La3Al (Pm-3m) / r2SCAN+D3(BJ) / density of states within about 0.2 eV of the Fermi level 1.289 states/eV per atom / mean Fermi velocity 3.262 10⁵ m/s
Ca3SiSe (Imma), -1% biaxial strain in the (001) plane / r2SCAN / longest distance from Si to its first shell of neighbours 3.019 Å / strain normal to the (001) plane 0.874 %
Cu2MnGaTe4 (I-4), +1.6% biaxial strain in the (001) plane / PET-OMat-S (machine-learned potential) / volume 28.2 Å³/atom
Si4GeC3 (P-43m), -2% biaxial strain in the (110) plane / SevenNet-0 (machine-learned potential) / volume 12.4 Å³/atom
La2Fe15Co2 (R-3m) / PBE / magnetic moment 2.04 μB/atom
Nb3VO8 (C222) / r2SCAN / magnetic moment 0.06 μB/atom
ZrTiS2Se2, sheet, +2% uniaxial strain along a shortest lattice vector / r2SCAN (remark: doubtful) / ionization potential 5.90 eV
Ag7In3 (P3m1), (0001)-plane biaxial strain: -0.75% / LDA / volume 18.0 Å³/atom
Zn4SiS6 (Cc) / PBEsol / mean distance from the Zn site to its 4 nearest neighbours 2.373 Å
YGaN2 (R-3m) / PW91 / formation energy -0.99 eV/atom
TiVSi4 (P21/m) / WC / density of states within about 0.4 eV of the Fermi level 0.507 states/eV per atom
W3MoS2Se6 (Pm), +1.5% uniaxial strain along [010] / GFN1-xTB (tight binding) / hole mass (harmonic mean over directions) 0.734 m_e / energy relative to the unstrained cell 2.084 meV/atom / uniaxial stress, positive in tension 2.373 GPa
LiNbBr6 (R-3) / PW91 / volume 30.2 Å³/atom
ordered W0.5Mo0.5Si2 (Cmmm), (100)-plane biaxial strain: +3% / LDA / volume 13.8 Å³/atom
boron nitride (P-6m2) / GLLB-SC / calculated band gap 7.24 eV [measured: optical gap = 6.04 eV (deep-UV cryogenic micro-photoluminescence of the exciton)]
RbAuTe2 (P63/mmc), fixed RbYTe2 cell / MACE-MPA-0 (machine-learned potential) / lowest optical phonon at the zone centre (negative if imaginary) -32.36 cm⁻¹